Simulation summary

SevenNet-0+D3(BJ) (machine-learned potential) predicts that MgZn₃O₄ [Cc] has a cell volume per atom of 12.1 Å³ per atom.
MACE-MPA-0 (machine-learned potential) gives ScGaSi₂O₇ [C2] a lowest Γ-point phonon frequency excluding acoustic modes (imaginary reported as negative) of 142.0 cm⁻¹.
GGA-PBE gives a freestanding sheet of WMoS₂Se₂ (ε_biax = +1.6% in plane) (remark: doubtful) a conduction band minimum below the vacuum level of 3.95 eV.
GGA-PBE predicts that Pb₃Se₂Te [Immm] has an a of 4.473 Å, a unit-cell parameter b of 6.359 Å, a lattice constant c of 13.44 Å, a density of 7.882 g cm⁻³, a mean nearest-neighbour distance of 3.118 Å and a minimum distance from Pb to its nearest neighbors of 3.097 Å.
r2SCAN+rVV10 gives Hf2S2SeTe [P3m1] a D(E) averaged from about 0.2 eV below to about 0.2 eV above E_F of 0.111 states/eV per atom.
MACE-MPA-0 (machine-learned potential) predicts that Mn2FeNi [P4/mmm] (-2.25% uniaxial strain along [110]) has a cell volume per atom of 11.9 Å³ per atom.
Measurements on unstrained RbYS2 (R-3m) find a volume of 26.95 Å³/atom (302 K, diffraction). PET-OMAD-S (machine-learned potential) predicts that RbYS2 [R-3m] (-1% biaxial strain in the (11-20) plane) has a cell volume per atom of 26.0 Å³ per atom.
GGA-PBE predicts that CoWP [Pnma] (biaxial ε_∥ = +1.5%, (001) plane) has a maximum distance from W to its first-shell neighbors of 3.136 Å and a lattice strain Δd/d_0 of the (001) planes of -1.169 %.
PET-OMAD-S (machine-learned potential) predicts that NaLiTe [P4/nmm] has a Hill-averaged shear modulus G_H of 14.52 GPa, a polycrystalline Young's modulus (Hill) of 36.15 GPa, an elastic stiffness constant C11 of 48.36 GPa, an elastic stiffness constant C12 of 7.78 GPa, an elastic stiffness constant C13 of 15.06 GPa and an elastic stiffness constant C33 of 40.49 GPa.
GGA-PBEsol gives Cu₂InGaO₄ [P-3m1] (-1.2% uniaxial strain parallel to [1-100]) a conduction-band effective mass of 0.46 m0.
GGA-PBE gives TiZrO₄ [Pmmn] a conduction-band effective mass of 0.95 m0.
GW (G0W0 from PBEsol) gives OsGe [P2₁3] a computed VBM–CBM gap of 0.60 eV.
In experiments on Ba0.5Sr0.5TiO3 (alloy, Pm-3m), the optical gap is 3.05 eV (film, spin-coated at 5500 rpm on Si, annealed at 850 C, Tauc plot from reflectance). HSE predicts that BST50 (BaSrTi₂O₆) [P4/mmm] has a computed VBM–CBM gap of 3.10 eV.
Experimentally, unstrained SiO2 (P3121) has a volume of 12.58 Å³/atom (diffraction). BKS (force field) predicts that silica (SiO₂) [I4₁/amd] (biaxial ε_∥ = +4.5%, (100) plane) has a cell volume per atom of 8.7 Å³ per atom.
WC predicts that bismuth-I (+3% shear, axes [0001] and [11-20]) (remark: doubtful: the average over energy may be far from the value at the Fermi level itself, and can even change the other way) has a D(E) averaged from about 0.2 eV below to about 0.2 eV above E_F of 0.087 states/eV per atom.
GGA-PBEsol gives Ru2Co2NiSi10 [Cm] (+2% biaxial strain in the (001) plane) a maximum distance from Co to its first-shell neighbors of 2.367 Å and a lattice strain Δd/d_0 of the (001) planes of -2.836 %.